| Compound | Symmetry | Case | Method | Average volume per atom [Å^3/atom] | experiment |
|---|---|---|---|---|---|
| Sc3AsS | P2_1/m | - | HSE06 | 20.3 | - |
| MnNi6Zn | P-6m2 | -1.2% uniaxial strain along [1-100] | PBEsol | 10.8 | - |
| ordered Sn0.125Si0.875C | R3m | - | r²SCAN | 11.0 | - |
| AuNa2AsS4 | Pmn2_1 | - | PET-OMat-S (machine-learned potential) | 24.6 | - |
| BaAl2SnO6 | P2_1/c | at 2.5 GPa | r²SCAN | 13.0 | - |
| In4Ga3P5Bi2 | R3m | - | PBEsol | 21.3 | - |
| ordered Cu2GeTe0.5S0.5Se2 | Cm | - | PET-OMat-S (machine-learned potential) | 22.5 | - |
| K2PdH6 | Fm-3m | - | PBEsol | 14.7 | - |
| UPd5Al2 | I4/mmm | - | MACE-MPA-0 (machine-learned potential) | 16.1 | - |
| ZnS2C2O6F6 | R-3 | - | rev-vdW-DF2 | 12.7 | - |
| cubic perovskite SrFeO3 | Pm-3m | +2% biaxial strain in the (001) plane | r²SCAN | 11.6 | - |
| MoMnAs | P4/nmm | - | PET-OMat-S (machine-learned potential) | 15.6 | - |
| NaMgSb | P4/nmm | -1% uniaxial strain along [110] | LAK | 27.6 | unstrained NaMgSb (P4/nmm): volume 27.57 Å³/atom (diffraction) |
| C10H10Br6IN2P | C2/m | at 1 GPa | r²SCAN+D4 | 15.0 | - |
| Cr3B4 | Immm | - | PBEsol | 7.8 | volume 8.20 Å³/atom (diffraction) |
| MnFeCo2Ni4 | Pmm2 | -4.5% biaxial strain in the (001) plane | MEAM (force field) | 10.8 | - |
| In6AsSb5 | Pmmm | - | PBEsol | 25.4 | - |
| In2Al5As4P3 | R3m | at 1 GPa | r²SCAN | 23.0 | - |
| Ti2Cu3Ru | Cmmm | - | BEEF-vdW | 13.9 | - |
| Au2CuIn | P4/mmm | - | r²SCAN | 17.0 | - |
| UCo6Ge6 | P6/mmm | - | SevenNet-l3i5 (machine-learned potential) | 14.0 | - |
| In3B2As5 | Imm2 | +1.5% biaxial strain in the (100) plane | GAM | 23.3 | - |
| Sc6ZnAl5 | Cmmm | - | PBEsol | 18.7 | - |
| SbSe2 | C2/m | - | PET-OMAD-S+D3(BJ) (machine-learned potential) | 24.3 | - |
| PtNiAl2 | P4/mmm | - | r²SCAN | 13.1 | - |
| Y5Ti3N8 | R-3m | -0.8% uniaxial strain along [1-100] | HSE06 | 12.2 | - |
| CsMg4SbAs2 | P4/mmm | +2% biaxial strain in the (100) plane | HSE06 | 30.0 | - |
| ordered Sr0.25Ca0.75TiO3 | Amm2 | - | r²SCAN | 11.4 | - |
| Hf4Ni | Ibam | - | PBEsol | 19.3 | - |
| TaReTe4 | Amm2 | - | r²SCAN+rVV10 | 26.6 | - |
| C2I4 | P2_1/c | at 2 GPa | r²SCAN+D3(BJ) | 28.8 | - |
| ordered Mg0.5Zn0.5S0.5Se0.5 | Pm | - | PET-MAD-S 1.6+D3(BJ) (machine-learned potential) | 22.3 | - |